According to r2SCAN+D4, D022 VAl3 has an average volume per atom of 14 Å³ per atom.
In experiments on Tl2O (R-3m), the volume is 22.51 Å³/atom (diffraction). At the DFT (PBEsol) level, Tl2O [R-3m] shows an average volume per atom of 22 Å³ per atom.
Experimentally, Sr2InNbO6 (P21/c) has a volume of 13.35 Å³/atom (diffraction). According to revPBE+D3, Sr2InNbO6 [P21/c] has an average volume per atom of 14 Å³ per atom.
In experiments on Tc (P63/mmc), the volume is 14.30 Å³/atom (diffraction). According to rev-vdW-DF2, hcp Tc [P63/mmc] has an average volume per atom of 14 Å³ per atom.